B-type Y$_{2}$O$_{3}$, Ge$_\text{O}$ (site 3 of 5), 1 out of 27 by DFT-PBEsol => theoretical maximum bandgap in the neighbourhood of the Fermi energy 1.866 eV, theoretical ε(lowest unoccupied) − ε(highest occupied) 0.303 eV [experiment: undoped Y2O3 (Ia-3): band gap 5.6 eV (approximate value)]
CaWO$_{4}$ (I4$_{1}$/a, no. 88), Y$_\text{Ca}$, 12.5% Y-doped by optB88-vdW => theoretical maximum bandgap in the neighbourhood of the Fermi energy 3.767 eV, theoretical ε(lowest unoccupied) − ε(highest occupied) 0.000 eV
CsK$_{2}$Sb (Fm$\bar{3}$m, no. 225), Na$_\text{Cs}$, 1 out of 8 by DFT-HSE06 => theoretical maximum bandgap in the neighbourhood of the Fermi energy 1.067 eV, theoretical ε(lowest unoccupied) − ε(highest occupied) 1.067 eV [experiment: CsK2Sb (cubic, AlCu2Mn type, Fm-3m): band gap 1.0 eV (p-type)]
chalcopyrite CuGaTe$_{2}$, Li$_\text{Ga}$, 1 out of 8 by DFT-r2SCAN => theoretical maximum bandgap in the neighbourhood of the Fermi energy 0.772 eV, theoretical ε(lowest unoccupied) − ε(highest occupied) 0.000 eV [experiment: undoped CuGaTe2 (chalcopyrite, I-42d): band gap 1.24 eV (direct)]
ordered Cd$_{0.8}$Zn$_{0.2}$S (I$\bar{4}$, no. 82), Br$_\text{S}$ (next to 4 Cd), 1 out of 15 by WC => theoretical maximum bandgap in the neighbourhood of the Fermi energy 1.001 eV, theoretical ε(lowest unoccupied) − ε(highest occupied) 0.000 eV
CsRbHOCl (Cm), neutral O interstitial, 30-atom cell by N12 => theoretical maximum bandgap in the neighbourhood of the Fermi energy 3.144 eV, theoretical ε(lowest unoccupied) − ε(highest occupied) 3.144 eV
InGaAlSb$_{3}$ (Pm, no. 6), Sn$_\text{Sb}$ (next to 2 Al, 1 Ga and 1 In), 1 out of 12 by DFT-HSE06 => theoretical maximum bandgap in the neighbourhood of the Fermi energy 0.675 eV, theoretical ε(lowest unoccupied) − ε(highest occupied) 0.000 eV
Ba$_{4}$As$_{2}$ClI (P2/m, no. 10), S$_\text{Cl}$, 1 out of 4 by evGW0@r²SCAN (remark: doubtful) => theoretical maximum bandgap in the neighbourhood of the Fermi energy 0.997 eV, theoretical ε(lowest unoccupied) − ε(highest occupied) 0.997 eV
MgIn$_{2}$HfO$_{6}$ (R3, no. 146), H$_\text{i}^{0}$, 40-atom supercell by DFT-r2SCAN => theoretical maximum bandgap in the neighbourhood of the Fermi energy 3.038 eV, theoretical ε(lowest unoccupied) − ε(highest occupied) 0.000 eV
post-perovskite MgGeO3 (Cmcm), S substituting for O (4-fold site), 1 in 18 by evGW@r²SCAN => theoretical maximum bandgap in the neighbourhood of the Fermi energy 4.189 eV, theoretical ε(lowest unoccupied) − ε(highest occupied) 4.189 eV [experiment: undoped MgGeO3 (Pbca): optical gap 5.68 eV (polycrystal, 295 K, diffuse reflectance)]
Sr$_{8}$AuP$_{5}$ (I$\bar{4}$, no. 82), V$_\text{Sr}^{0}$ (site 1 of 2), 28-atom supercell by DFT-HSE06 => theoretical maximum bandgap in the neighbourhood of the Fermi energy 0.868 eV, theoretical ε(lowest unoccupied) − ε(highest occupied) 0.274 eV, total spin magnetic moment of the cell 2 μ_B, maximum local spin moment 0.522 μ_B
tetragonal scheelite BiVO4 (I41/a), Ru substituting for V, 1 in 4 by DD-r²SCANH (remark: doubtful: the moment doesn't fit the electron count, so bands are partly filled on this k-mesh) => theoretical maximum bandgap in the neighbourhood of the Fermi energy 0.846 eV, theoretical ε(lowest unoccupied) − ε(highest occupied) 0.000 eV, total spin magnetic moment of the cell 2 μ_B, maximum local spin moment 1.416 μ_B
bridgmanite (MgSiO$_{3}$), Sn$_\text{Si}$, 25% Sn-doped by TASK => theoretical maximum bandgap in the neighbourhood of the Fermi energy 6.237 eV, theoretical ε(lowest unoccupied) − ε(highest occupied) 6.237 eV [experiment: undoped MgSiO3 (enstatite, Pbca): band gap 8.8 eV (300 K, normal-incidence specular reflectance)]
Cu2ZnGeS2Se2 (Fmm2), neutral sulfur-site vacancy, 32-atom simulation cell by DFT-HSE06 => theoretical maximum bandgap in the neighbourhood of the Fermi energy 1.087 eV, theoretical ε(lowest unoccupied) − ε(highest occupied) 1.087 eV [experiment: Cu2ZnGeS2Se2 (alloy, I-4): band gap 1.69 eV (film, external quantum efficiency edge)]
Y$_{2}$SiMoO$_{8}$ (C2, no. 5), V$_\text{Y}^{0}$ (site 1 of 2), 24-atom supercell by DFT-r2SCAN => theoretical maximum bandgap in the neighbourhood of the Fermi energy 2.241 eV, theoretical ε(lowest unoccupied) − ε(highest occupied) 0.000 eV
orthorhombic SiS$_{2}$, C$_\text{S}$, 1 out of 24 by DD-r²SCANH => theoretical maximum bandgap in the neighbourhood of the Fermi energy 3.733 eV, theoretical ε(lowest unoccupied) − ε(highest occupied) 3.733 eV, total spin magnetic moment of the cell 2 μ_B, maximum local spin moment 0.847 μ_B
ilmenite-type ZnTiO3 (R-3), Hf substituting for Zn, 12.5% Hf by DFT-HSE06 => theoretical maximum bandgap in the neighbourhood of the Fermi energy 3.713 eV, theoretical ε(lowest unoccupied) − ε(highest occupied) 0.366 eV, total spin magnetic moment of the cell 1.996 μ_B, maximum local spin moment 0.378 μ_B [experiment: undoped ZnTiO3 (R-3): band gap 3.06 eV]
CsAgSiAs$_{2}$ (C2/m, no. 12), V$_\text{As}^{0}$, 30-atom supercell by DFT-HSE06 => theoretical maximum bandgap in the neighbourhood of the Fermi energy 0.732 eV, theoretical ε(lowest unoccupied) − ε(highest occupied) 0.000 eV
MgLa2SiO6 (R-3) by CAM-B3LYP => theoretical maximum bandgap in the neighbourhood of the Fermi energy 8.758 eV, theoretical ε(lowest unoccupied) − ε(highest occupied) 8.758 eV
Zn6S2SeTe3 (Cm), neutral Te vacancy (site 3 of 3), 36-atom cell by DFT-r2SCAN => theoretical maximum bandgap in the neighbourhood of the Fermi energy 1.508 eV, theoretical ε(lowest unoccupied) − ε(highest occupied) 1.508 eV
InS (Pnnm, no. 58), Si$_\text{S}$, 1 out of 16 by r²SCAN+rVV10 => theoretical maximum bandgap in the neighbourhood of the Fermi energy 1.426 eV, theoretical ε(lowest unoccupied) − ε(highest occupied) 1.426 eV [experiment: undoped InS (orthorhombic, Pnnm): band gap 1.9 eV]
Hf$_{3}$S$_{3}$Se$_{2}$Te, two-dimensional crystal by DFT-HSE06 => theoretical maximum bandgap in the neighbourhood of the Fermi energy 1.286 eV, theoretical ε(lowest unoccupied) − ε(highest occupied) 1.286 eV
Cu2HgSnS4 (I-42m), Ag substituting for Sn, 1 in 5 by DFT-HSE06 => theoretical maximum bandgap in the neighbourhood of the Fermi energy 0.624 eV, theoretical ε(lowest unoccupied) − ε(highest occupied) 0.000 eV [experiment: undoped Cu2HgSnS4 (I-42m): band gap 0.9 eV (powder, diffuse reflectance)]
NiTa$_{2}$O$_{6}$ (P4$_{2}$/mnm, no. 136), P$_\text{Ni}$, 1 out of 4 by DD-RSH-CAM (remark: doubtful) => theoretical maximum bandgap in the neighbourhood of the Fermi energy 2.079 eV, theoretical ε(lowest unoccupied) − ε(highest occupied) 0.000 eV, total spin magnetic moment of the cell 1 μ_B, maximum local spin moment 1.836 μ_B
Mg$_{2}$Cd$_{2}$SeTe$_{3}$ (Pmm2, no. 25), I$_\text{Te}$ (site 1 of 2), 1 out of 12 by DFT-HSE06 => theoretical maximum bandgap in the neighbourhood of the Fermi energy 1.924 eV, theoretical ε(lowest unoccupied) − ε(highest occupied) 0.000 eV
Nb$_{2}$O$_{5}$ (P$\bar{1}$, no. 2), Ga$_\text{Nb}$, 1 out of 8 by DFT-HSE06 (remark: doubtful) => theoretical maximum bandgap in the neighbourhood of the Fermi energy 2.160 eV [experiment: undoped Nb2O5 (orthorhombic, Pbam): band gap 3.5 eV]
MgCd5S6 (R3), Zn substituting for Cd (site 3 of 3), 1 in 20 by PBEsol+D3(BJ) => theoretical maximum bandgap in the neighbourhood of the Fermi energy 1.352 eV, theoretical ε(lowest unoccupied) − ε(highest occupied) 1.352 eV
Y$_{3}$Sc$_{5}$N$_{8}$ (C2/m, no. 12), Sc$_\text{i}^{0}$, 32-atom supercell by DFT-HSE06 => theoretical maximum bandgap in the neighbourhood of the Fermi energy 1.263 eV, theoretical ε(lowest unoccupied) − ε(highest occupied) 0.000 eV
MgCdHg$_{2}$S$_{4}$ (I$\bar{4}$2m, no. 121) by DFT-HSE06 => theoretical maximum bandgap in the neighbourhood of the Fermi energy 1.749 eV, theoretical ε(lowest unoccupied) − ε(highest occupied) 1.749 eV
ZrTi2N2O3 (C2/m), P substituting for N (next to 4 Ti), 1 in 12 by DFT-HSE06 => theoretical maximum bandgap in the neighbourhood of the Fermi energy 2.395 eV, theoretical ε(lowest unoccupied) − ε(highest occupied) 2.395 eV
AgCuInGaSe$_{4}$ (I$\bar{4}$, no. 82), Hg$_\text{In}$, 1 out of 4 by r²SCAN-L => theoretical maximum bandgap in the neighbourhood of the Fermi energy 0.225 eV, theoretical ε(lowest unoccupied) − ε(highest occupied) 0.000 eV
cubic double perovskite Sr$_{2}$AlNbO$_{6}$, Pt$_\text{Nb}$, 1 out of 4 by DFT-HSE06 => theoretical maximum bandgap in the neighbourhood of the Fermi energy 2.981 eV, theoretical ε(lowest unoccupied) − ε(highest occupied) 0.857 eV, total spin magnetic moment of the cell 1 μ_B, maximum local spin moment 0.445 μ_B